| Crystal | Space group | Theory | Bulk modulus K [GPa] | observed |
|---|---|---|---|---|
| NiN2O2F4 | No. 58 | r2SCAN+rVV10 | 45 | - |
| Pt2ZnIn | I4/mmm | r2SCAN+rVV10 | 189 | - |
| Co19NiAl15 | No. 79 | r2SCAN | 175 | - |
| CuAlSi2N4 | No. 82 | r2SCAN | 236 | - |
| La4Co5Ru | No. 12 | PBEsol | 92 | - |
| As2Te3 | No. 14 | r2SCAN+rVV10 | 20 | As2Te3 (C2/m): bulk modulus = 24 GPa (powder, high-pressure X-ray diffraction) |
| Zr4MnRuO | No. 216 | r2SCAN | 134 | - |
| NbIn3Sn | R-3m | r2SCAN+rVV10 | 73 | - |
| SrRuO3 | P63/mmc | r2SCAN | 133 | SrRuO3 (Pnma): bulk modulus = 171.7 GPa (polycrystal, 97% dense, ultrasonic pulse-echo) |
| Cr3S4 | Cmcm | r2SCAN | 94 | - |
| KVMoO6 | Cm | r2SCAN+rVV10 | 55 | - |
| Ti5Mn4 | I4/mmm | r2SCAN | 83 | - |
| KTi(CN2)2 | No. 166 | r2SCAN | 77 | - |
| Ga4SnSb2Se | No. 121 | r2SCAN+rVV10 | 53 | - |
| ZnGa6PbAs8 | F-43m | r2SCAN | 66 | - |
| CoBrCl | No. 24 | r2SCAN+U | 9 | - |
| rock-salt HfC | Fm-3m | r2SCAN | 246 | bulk modulus = 241 GPa (298 K) |
| Fe3Co2Si2 | P-4m2 | r2SCAN | 213 | - |
| NaFeSiBO6 | No. 4 | r2SCAN | 131 | - |
| Sr7LaTi6V2N16 | No. 99 | r2SCAN | 135 | - |
| BeHgGe2As4 | No. 121 | r2SCAN | 68 | - |
| Li3PO4 | No. 121 | r2SCAN | 80 | - |
| TiMnSi4 | No. 22 | r2SCAN | 134 | - |
| LuZrO3F | No. 7 | r2SCAN | 179 | - |